* Cd1 Se3 Te1 Zn3 (Cm): GGA-PBEsol mean atomic volume 25 Å³/atom
* spinel Co3S4, +0.8% strain applied along the [001] axis: GGA-PBE density 5.044 g cm⁻³, mean distance to the closest neighbouring atom 2.166 Å, shortest Co–X distance (X in the first shell) 2.130 Å, maximum first-shell Co–neighbour separation r_max 2.263 Å, mean lateral strain ε_lat -0.261 % [expt.: unstrained Co3S4 (linnaeite, Fd-3m): density 4.8 g/cm³]
* C3 Nb1 Ta1 Ti1 (I4mm): DFT-LDA density 9.488 g cm⁻³, mean distance to the closest neighbouring atom 2.148 Å, lattice parameter a 3.093 Å, c-axis lattice parameter 13.09 Å, mean bond length between the Ti site and its 6 nearest neighbours 2.177 Å
* Ag1 Ca1 Li1 S2 (I-4m2): GGA-PBEsol mean atomic volume 21 Å³/atom
* CSi5N8 (R-3m): GFN1-xTB (tight binding) me* 0.52 m0
* Cu2PtNi (Cmmm): r²SCAN magnetic moment per atom 0.2 Bohr magnetons per atom
* Al2 Ga3 In1 P6 (Pm), +0.5% strain applied along the [010] axis: HSE06@PBE theoretical energy gap 2.2 eV
* LaTaO4 (P-4m2): GGA-PBE E_form -2.9 eV atom⁻¹
* Ge5Si (Imm2), -3% uniaxial strain along [100], other dimensions held: GGA-PBEsol mean distance to the closest neighbouring atom 2.399 Å, shortest Si–X distance (X in the first shell) 2.383 Å, maximum first-shell Si–neighbour separation r_max 2.394 Å
* ZrWC (P3m1): r²SCAN lattice parameter a 3.139 Å, c-axis lattice parameter 5.070 Å, density 11.02 g cm⁻³, mean distance to the closest neighbouring atom 2.196 Å, shortest W–X distance (X in the first shell) 2.150 Å, maximum first-shell W–neighbour separation r_max 2.150 Å
* Bi1 Nb1 O4 (Pnna), under +1.5% shear between [100] and [010]: WC theoretical lowest direct band-gap energy E_dir 2.951 eV [expt.: Bi1 Nb1 O4 (P-1): optical gap 3.36 eV (at an unstated temperature, by diffuse reflectance, on a polycrystal)]
* Mn1 O6 Sr2 V1 (P4/mmm): CHGNet 0.3.0 (machine-learned potential) frequency of the lowest Γ-point optical mode (negative values denote imaginary frequencies) -83.64 cm^-1
* 1T-SnSe2 (P-3m1), at 4 GPa: PBE+D3(BJ) theoretical energy gap 0.0 eV [expt.: SnSe2 (P-3m1) at ambient pressure: band gap 1.05 eV (approximate value)]
* Co9 Nb1 Ta2 (P4/mmm), +0.75% strain applied along the [110] axis: SevenNet-0 (machine-learned potential) E_strain 0.378 meV per atom, uniaxial tensile stress (negative in compression) 1.311 GPa
* K1 O4 Sc1 Si1 (P63), at the lattice parameters of KAlSiO4: GGA-PBEsol hole effective mass (harmonic mean over directions) 2.841 m0
* As1 Nb1 P1 Ta1 (Imm2): PET-MAD-S 1.6 (machine-learned potential) mean atomic volume 17 Å³/atom
* C1 Hf3 O8 (R3m): MACE-MPA-0 (machine-learned potential) frequency of the lowest Γ-point optical mode (negative values denote imaginary frequencies) -180.4 cm^-1
* Ge2 In1 Sb1 Te5 (P3m1), -1.5% strain applied along the [1-100] axis: rVV10 (remark: doubtful) DOS within ~0.2 eV of EF 0.336 states/eV per atom
* MoSeS (P-3m1), +2.4% biaxial strain in the (0001) plane: HSE (remark: doubtful: the step to a band edge, which was taken from another method's bands, may not hold here) theoretical energy gap 1.0 eV [expt.: MoSeS (P3m1): optical gap 1.68 eV (film, 1 layer, photoluminescence)]
* Cu3 O1 Sn1 (P-4m2): GGA-PBE (remark: doubtful) DOS within ~0.4 eV of EF 0.468 states/eV per atom
* rhombohedral GeTe: GGA-PBEsol (remark: without LO-TO splitting) highest Γ-point phonon frequency 124 cm^-1 [expt.: highest zone-centre phonon 122 cm⁻¹ (rhombohedral, A1 mode, Raman)]
* Ba1 Ge2 O6 Sr1 (P4/mmm): MACE-MPA-0 (machine-learned potential) (remark: without LO-TO splitting) highest Γ-point phonon frequency 617 cm^-1
* N4 Si1 Zr2 (Imma): GGA-PBEsol mean atomic volume 12 Å³/atom
* Hf1 Mo1 Si4 (Cmme), at the lattice parameters of WMoSi4: GGA-PBE theoretical energy gap 0.0 eV